Calculations on tetragonal Mg$_{3}$Rh$_{4}$Ga (P4/mmm) with DFT-LDA (remark: doubtful: it includes the strain energy of another functional's geometry) yield a formation energy per atom of -0.54 eV atom⁻¹.
Calculations on cubic lanthanum zirconium oxide (Fd-3m) with HISS (remark: doubtful) yield a direction-averaged hole mass m$_{h}$ (harmonic mean) of 1.319 mₑ.
With DFT (PBEsol), we obtain for tetragonal Rb$_{2}$SnH$_{5}$F (I4mm) (remark: without LO-TO splitting) a top zone-centre optical mode of 1566 1/cm.
With DD-r2SCANH, we obtain for rhombohedral LaH$_{2}$Br (R-3m) (on the lattice of LaH2I) a theoretical minimum vertical band gap of 4.351 eV.
With HSE06 hybrid DFT, we obtain for rhombohedral Cd$_{3}$MnTe$_{4}$ (R3m) (spins alternating (10-10) planes) (remark: doubtful: it includes the strain energy of another functional's geometry) an energy referenced to the solution from a ferromagnetic initial guess of -14.90 meV per Mn atom.
Calculations on cubic LaAlF$_{6}$ (Fm-3m) with EV93 (remark: doubtful) yield a direction-averaged hole mass m$_{h}$ (harmonic mean) of 5.827 mₑ.
Calculations on rhombohedral Sc$_{3}$FeS$_{6}$ (R-3) (no spin) with DFT (PBEsol) yield an a-axis length of 10.21 angstrom, a lattice parameter c of 12.58 angstrom, a density ρ of 3.364 g/cm^3 and an average nearest-neighbor distance ⟨d$_{NN}$⟩ of 2.348 angstrom.
With PET-MAD-S 1.6 (machine-learned potential), we obtain for monoclinic Fr$_{4}$Mg$_{2}$Se$_{3}$O (Cm) (remark: without LO-TO splitting) a top zone-centre optical mode of 530 1/cm.
With SevenNet-l3i5 (machine-learned potential), we obtain for rhombohedral TlGaF$_{6}$ (R-3) a K$_{0}$ of 27 GPa.
Calculations on rhombohedral La$_{2}$Te$_{2}$S (R-3m) (-1.5% biaxial strain in the (0001) plane) with r2SCAN+D3(BJ) yield a direction-averaged hole mass m$_{h}$ (harmonic mean) of 0.631 mₑ, a strain energy E$_{s}$ of 3.378 meV atom⁻¹ and an average of the two in-plane principal stresses (tension taken as positive) of -1.017 GPa.
With r2SCAN meta-GGA, we obtain for orthorhombic Ta$_{2}$Nb$_{3}$Pt (Cmmm) a Debye temperature Θ$_{D}$ from the average sound velocity of 285.6 K.
With GW (G0W0 from r2SCAN), we obtain for tetragonal CsAuSe$_{2}$ (P4/mbm) (at 2 GPa) a theoretical energy gap of 2.08 eV.
With HSE06+D3, we obtain for Br3F (Cmc21) (at 2 GPa) an a-axis length of 6.729 angstrom, a length of lattice vector b of 8.257 angstrom, a lattice parameter c of 7.356 angstrom, a density ρ of 4.205 g/cm^3, an average nearest-neighbor distance ⟨d$_{NN}$⟩ of 2.102 angstrom and a shortest Br–X distance (X in the first shell) of 1.865 angstrom.
With r2SCAN+D3(BJ)-ATM, we obtain for Li10Zn4O9 (P42/nmc) (+0.5% biaxial strain in the (001) plane) a cell volume per atom of 9.3 Å³/atom.
Calculations on V2Sn3Se10 (C2/m) with r2SCAN+D3(BJ) yield a mean density of states in a window of roughly ±0.4 eV centred on E$_{F}$ of 0.390 states/eV per atom, a spin polarization ratio near the Fermi energy of 61.53 % and a highest spin moment of any atom of 1.365 μB.
With HSE06 hybrid DFT, we obtain for PbMoO4 (I41/a) (at 16 GPa) a cell volume per atom of 12.9 Å³/atom. As measured, PbMoO4 (I41/a) at ambient pressure has a volume of 14.90 Å³/atom (diffraction).
Calculations on hexagonal ZrCu$_{2}$Si (P6$_{3}$/mmc) with OFR2 yield a formation energy per atom of -0.39 eV atom⁻¹.
With DFT (PBEsol), we obtain for orthorhombic ordered HfSn$_{0.5}$Si$_{0.5}$O$_{4}$ (Cmm2) a theoretical minimum vertical band gap of 2.898 eV.
With DFT (PBEsol), we obtain for tetragonal Sc$_{2}$IrCo (P4/mmm) (P4/mmm order with 33% unlike pairs) a total magnetic moment per atom of 0.05 μB/atom.
With HISS, we obtain for tetragonal WCr$_{2}$PtC (P4/mmm) (+1% biaxial strain in the (001) plane) a mean density of states in a window of roughly ±0.4 eV centred on E$_{F}$ of 0.311 states/eV per atom, a spin polarization ratio near the Fermi energy of 17.62 % and a highest spin moment of any atom of 2.644 μB.
Calculations on orthorhombic BaZn$_{2}$O$_{3}$ (Immm) with DFT (PBEsol) yield a theoretical minimum vertical band gap of 1.992 eV.
With r2SCAN meta-GGA, we obtain for hexagonal YCu$_{3}$B$_{2}$ (P6/mmm) a K$_{0}$ of 159 GPa.
With PET-OMAD-S (machine-learned potential), we obtain for AgTl5 (P4/mmm) a formation energy per atom of 0.04 eV atom⁻¹.
Calculations on monoclinic ordered Mg$_{0.5}$Zn$_{0.25}$Hg$_{0.25}$Se (Cm) (-1% uniaxial strain along [100]) with HSE06 hybrid DFT yield a cell volume per atom of 26.1 Å³/atom.
Calculations on tetragonal Fe$_{5}$RhPt$_{2}$ (I4/mmm) (-1% biaxial strain in the (001) plane) with MACE-MPA-0 (machine-learned potential) yield a strain energy E$_{s}$ of 1.029 meV atom⁻¹ and an average of the two in-plane principal stresses (tension taken as positive) of -1.213 GPa.
Calculations on tetragonal ordered MnSn$_{0.5}$Ge$_{0.5}$ (I4mm) (+1% biaxial strain in the (001) plane) with r2SCAN+SOC yield a cell volume per atom of 15.1 Å³/atom.
Calculations on hexagonal LaAuPb (P6$_{3}$mc) (+0.75% shear strain between [1-100] and [0001]) with MACE-MPA-0 (machine-learned potential) yield a strain energy E$_{s}$ of 0.175 meV atom⁻¹ and a tangential stress of 0.269 GPa.
With AM05, we obtain for Cd4S2SeTe (P3m1) (-1% uniaxial strain along [0001]) a cell volume per atom of 28.1 Å³/atom.
With r2SCAN meta-GGA, we obtain for trigonal ZnBAsO$_{5}$ (P3$_{1}$21) a formation energy per atom of -1.73 eV atom⁻¹.
Calculations on Ga5PAs4 (Imm2) (-1.5% biaxial strain in the (001) plane) with r2SCAN meta-GGA yield a theoretical energy gap of 1.25 eV. Experiment gives unstrained Ga5PAs4 (alloy, F-43m) a band gap of 1.62 eV (300 K).
With DFT (PBEsol), we obtain for orthorhombic Nb$_{6}$V$_{5}$Ni (Immm) a lowest q = 0 optical phonon frequency ν$_{opt}$ (minus sign if imaginary) of 110.2 1/cm.
With WC, we obtain for In2Al2NAs3 (Pmm2) (remark: doubtful: it includes the strain energy of another functional's geometry) a formation energy per atom of -0.36 eV atom⁻¹.